Calculated properties

Compound  Space group  System  Functional  Remark  Result  measured
Ag3Sn  P63/mmc  (10-10) surface, 10.3 Å film  r2SCAN  doubtful  DOS within ~0.2 eV of E_F 0.393 states/eV per atom  -
monoclinic FeCo₂  C2/m, #12  (1 1 0) slab, d_slab = 6.8 Å  r2SCAN  doubtful: this method may have relaxed the cell to another structure than the given one  DOS within ~0.2 eV of E_F 0.630 states/eV per atom; electron spin polarization in an energy window around E_F -56.93 %; maximum local spin moment 3.178 μ_B  -
SrMg2Zn2In2  R-3m  (11-20) surface, 9.2 Å film  r²SCAN+D3(BJ)+SOC  -  DOS within ~0.2 eV of E_F 0.423 states/eV per atom  -
tetragonal Ti₅Sb₃  I4/mcm, #140  (1 0 1) slab, d_slab = 12.0 Å  HSE06  -  DOS within ~0.2 eV of E_F 0.529 states/eV per atom  -
rhombohedral Mg₄Pt₃  R3̄m, #166  -  GAM  -  DOS within ~0.2 eV of E_F 0.356 states/eV per atom  -
sodium titanium disulfide (NaTiS₂)  -  thin (112̄0)-oriented layer, thickness ~10 Å, Ag replacing the outermost Na atoms  LDA  -  DOS within ~0.2 eV of E_F 0.546 states/eV per atom  -
rhombohedral Pt₆Ga₈Si  R3̄, #148  (101̄1) slab, d_slab = 11.7 Å  HSE06  -  DOS within ~0.2 eV of E_F 0.229 states/eV per atom  -
TiPt2Ga  P63/mmc  (10-10) surface, 7.3 Å film  r2SCAN  -  DOS within ~0.2 eV of E_F 0.596 states/eV per atom  -
hexagonal La₃Au₂Ag₃  P6̄2m, #189  (101̄0) slab, d_slab = 12.9 Å  HSE06  doubtful  DOS within ~0.2 eV of E_F 0.721 states/eV per atom  -
Y₂PtTe  -  thin (112̄0)-oriented layer, around 12 Å in thickness, indices relative to the ordered structure's axes, outermost Pt exchanged for Ir  HSE06  doubtful: the average over energy may be far from the value at the Fermi level itself, and can even change the other way  DOS within ~0.2 eV of E_F 0.294 states/eV per atom  -
Zr₂Ge  -  thin (101)-oriented layer, thickness ~10 Å, Si replacing the outermost Ge atoms  PBEsol  -  DOS within ~0.2 eV of E_F 0.815 states/eV per atom  -
Nb3MoCN2  Immm  -  HISS  -  DOS within ~0.2 eV of E_F 0.289 states/eV per atom  -
tetragonal MoRh₅Ga₄  P4/mmm, #123  (1 0 1) slab, d_slab = 11.3 Å  HSE06  -  DOS within ~0.2 eV of E_F 0.336 states/eV per atom  -
trigonal La₃BiSe₂  P3̄m1, #164  -  r2SCAN  -  DOS within ~0.2 eV of E_F 0.482 states/eV per atom  -
WMo  -  thin (100)-oriented layer, slab thickness of about 8 Å  rev-vdW-DF2  -  DOS within ~0.2 eV of E_F 1.089 states/eV per atom  -
orthorhombic ZrPdSb  Pnma, #62  (0 0 1) slab, d_slab = 15.8 Å  HSE06  -  DOS within ~0.2 eV of E_F 0.420 states/eV per atom  -
Ca3Pd2Sn3  C2/m  (010) surface, 11.5 Å film  BEEF-vdW  -  DOS within ~0.2 eV of E_F 0.578 states/eV per atom  -
monoclinic Ti₄MoBi  C2/m, #12  (0 1 0) slab, d_slab = 5.1 Å  HSE06  -  DOS within ~0.2 eV of E_F 0.643 states/eV per atom  -
tetragonal TiAuAl  I4mm, #107  -  AM05  -  DOS within ~0.2 eV of E_F 0.560 states/eV per atom; Fermi velocity averaged over the Fermi surface 3.883 10⁵ m/s  -
rhombohedral Pt₃Cu  R3̄m, #166  -  PBEsol  -  DOS within ~0.2 eV of E_F 1.237 states/eV per atom; Fermi velocity averaged over the Fermi surface 3.985 10⁵ m/s  -
monoclinic PdNiGe₂  P2₁/m, #11  -  OFR2  -  DOS within ~0.2 eV of E_F 0.343 states/eV per atom  -
hexagonal triiron silicide (Fe₃Si)  P6₃/mmc, #194  -  r2SCAN  -  DOS within ~0.2 eV of E_F 0.558 states/eV per atom; electron spin polarization in an energy window around E_F -20.95 %; maximum local spin moment 2.517 μ_B  Fe3Si (Fm-3m): ordered moment 2.4 μB (for Fe)
Co3Pd2Ni3  R3m  (11-20) surface, 3.8 Å film  r²SCAN+rVV10  -  DOS within ~0.2 eV of E_F 0.878 states/eV per atom; maximum local spin moment 2.196 μ_B  -
BaMg2AgGa  I4mm  -  HSE06  -  DOS within ~0.2 eV of E_F 0.727 states/eV per atom  -